InY2AlN4 (P-4m2) (+1% uniaxial strain along [100]) was studied in SevenNet-l3i5+D3(BJ) (machine-learned potential), where its energy relative to the unstrained structure equals 0.347 meV atom⁻¹ and its uniaxial stress (tension positive) equals 0.739 GPa.

hexagonal diamond tin (-1% (11-20) biaxial strain) was studied in GGA-PBE, where its mean atomic volume equals 36.3 Å3/atom. In the lab, unstrained Sn (I41/amd) shows a volume of 27.06 Å³/atom (298 K, diffraction).

Within PW91, LiMnSnO4 (Pmc21) (spins ferromagnetic) (remark: doubtful: it includes the strain energy of another functional's geometry) is found to have an enthalpy of formation of -1.72 eV atom⁻¹.

ZrNbC2 (P4/mmm) was studied in PET-OMAD-S (machine-learned potential), where its shear modulus (VRH average) equals 154.3 GPa, its Young's modulus E in the Hill approximation equals 383.3 GPa, its elastic constant C11 equals 442.0 GPa, its elastic constant C12 equals 198.3 GPa, its elastic constant C13 equals 98.92 GPa and its elastic constant C33 equals 555.4 GPa. Measurements on Zr0.5Nb0.5C (alloy, Fm-3m) find a Young's modulus of 451 GPa (before irradiation).

SrCaSn2O6 (P4/mmm) was studied in GGA-PBE (remark: without LO-TO splitting), where its highest-frequency Γ mode without LO–TO splitting equals 756 cm^-1.

Within PBE+SOC, rhombohedral Ta2HfTi2Si5 (R3m) is found to have a N(E) within ~0.2 eV of EF of 0.570 states/eV per atom.

tetragonal ZrZnMnO4 (P4_322) was studied in PBE+U, where its enthalpy of formation equals -2.71 eV atom⁻¹.

Within GGA-PBE, Ba2LaTaO6 (R-3) (-2.25% uniaxial strain along [0001]) is found to have an average transverse strain of 0.628 %.

monoclinic InSe (C2/m) (+1.5% biaxial strain in the (010) plane) was studied in PBE+D3(BJ), where its energy relative to the unstrained structure equals 2.997 meV atom⁻¹ and its average in-plane stress (tensile positive) equals 1.223 GPa.

tetragonal ReWO6 (P4/mmm) (+1.2% [001]/[100] shear strain) was studied in rev-vdW-DF2, where its calculated bandgap energy equals 0.00 eV.

HfPtS4 (P2/m) (+0.75% biaxial strain in the (100) plane) was studied in PET-MAD-S 1.6+D3(BJ) (machine-learned potential), where its energy relative to the unstrained structure equals 0.964 meV atom⁻¹ and its average in-plane stress (tensile positive) equals 0.990 GPa.

orthorhombic ordered Sn0.25Ge0.25Si0.5O2 (Imm2) was studied in r²SCAN, where its hole effective mass (harmonic mean over directions) equals 1.351 mₑ.